Simulation summary

Task: estimate the GFN1-xTB (tight binding) result for TiO2 (titania) (space group Pnma) (ε_biax = +1.5% in the (001) plane) (remark: doubtful: it relaxed to a cell whose proportions differ from the given one's by over 8%).
Answer: calculated band gap 2.06 eV
Experimentally, unstrained TiO2 (phase not stated) has a band gap of 3.2 eV (bulk).

Task: estimate the PBEsol result for a 2D form of GeSb2Te4 (GST-124) (ε_biax = -2% in plane).
Answer: calculated band gap 0.49 eV

Q: What does PBEsol give for GaBP2 (space group P3m1) (+1% biaxial strain in the (0001) plane, other dimensions held)?
A: The calculated band gap is 0.34 eV.

Task: estimate the HSE06@PBE result for ordered Hg0.375Zn0.625S (space group P3m1) (+3% biaxial strain parallel to (0001), zero out-of-plane strain).
Answer: calculated band gap 1.35 eV

Q: What does PBE give for 2H-tungsten(IV) selenide (space group P63/mmc) (ε_biax = +3% in the (0001) plane)?
A: The calculated band gap is 0.82 eV.
Experimentally, unstrained WSe2 (layer-type, P63/mmc) has a band gap of 1.2 eV.

Q: What does mBJ give for lead aluminum titanium oxide (PbAl2TiO6) (space group I-42m)?
A: The calculated band gap is 1.11 eV.

Q: What does HSE06@PBE give for a 2D form of SnSb2Te4 (remark: doubtful: the step to a band edge, which was taken from another method's bands, may not hold here)?
A: The calculated band gap is 0.83 eV.

Task: estimate the PW91 result for palladium nickel germanide (PdNi3Ge4) (space group Pm).
Answer: calculated band gap 0.00 eV

Q: What does HSE06@PBE give for AlBNP (space group P3m1) (ε_biax = -1% in the (0001) plane)?
A: The calculated band gap is 1.87 eV.

Q: What does LDA give for magnesium zinc oxide (Mg2ZnO3) (space group I4/mmm) (ε_biax = -1.6% in the (001) plane)?
A: The calculated band gap is 2.37 eV.

Q: What does HSE06@PBE give for beta-bismuth fluoride (ε_biax = -4.5% in the (001) plane)?
A: The calculated band gap is 5.80 eV.

Q: What does GW (G₀W₀@PBE) give for BaSrTi2O6 (BST 50/50) (space group P4/mmm)?
A: The calculated band gap is 3.10 eV.
When BaSrTi2O6 (alloy, Pm-3m) is measured, the band gap is 3.46 eV (film, optical absorption edge).

Q: What does r2SCAN give for NaBiS2 (sodium bismuth disulfide) (space group Fdd2)?
A: The calculated band gap is 1.51 eV.
As measured, NaBiS2 (alloy, Fm-3m) has a band gap of 1.4 eV (nanostructure, optical absorption).

Q: What does HSE03 give for chromium copper nitride (Cr3CuN) (space group Pm-3m)?
A: The calculated band gap is 0.00 eV.

Task: estimate the PBE result for AuAgGa2 (space group Fm-3m) (at 3 GPa).
Answer: calculated band gap 0.00 eV

Q: What does HSE06@PBE give for Zn3SeTe2 (space group C222)?
A: The calculated band gap is 1.09 eV.

Task: estimate the optB88-vdW+U result for ordered MnSe0.75Te0.25 (space group Pmm2) (uniaxial ε_[100] = -3.6%, ε⊥ = 0).
Answer: calculated band gap 0.80 eV

Q: What does HSE06@PBE give for WMoS2Se2 (space group P3m1) (-3.6% biaxial strain in the (0001) plane, other dimensions held)?
A: The calculated band gap is 0.83 eV.
Measurements on WMoS2Se2 (alloy, P63/mmc) find an optical gap of 1.74 eV (nanostructure, UV-Vis absorbance).

Q: What does GLLB-SC give for CsO (space group Immm) (+1% uniaxial strain along [001])?
A: The calculated band gap is 4.76 eV.

Q: What does PBE give for intermetallic Cu7In3 (space group C2) (uniaxial ε_[010] = +2%, ε⊥ = 0)?
A: The calculated band gap is 0.00 eV.

Q: What does HSE06@PBE give for ZnBeSeTe (space group P3m1) (+3% biaxial strain parallel to (0001), zero out-of-plane strain)?
A: The calculated band gap is 2.06 eV.

Q: What does r2SCAN give for C (carbon) (space group Fd-3m) (ε_biax = +2.4% in the (001) plane)?
A: The calculated band gap is 3.40 eV.
As measured, unstrained C (diamond II, Fd-3m) has a band gap of 5.47 eV.

Task: estimate the HSE06@PBE result for cubic perovskite caesium cadmium fluoride (ε_biax = +1% in the (111) plane).
Answer: calculated band gap 5.19 eV

Q: What does PBE give for manganese cobalt boride (MnCoB2) (space group Amm2)?
A: The calculated band gap is 0.00 eV.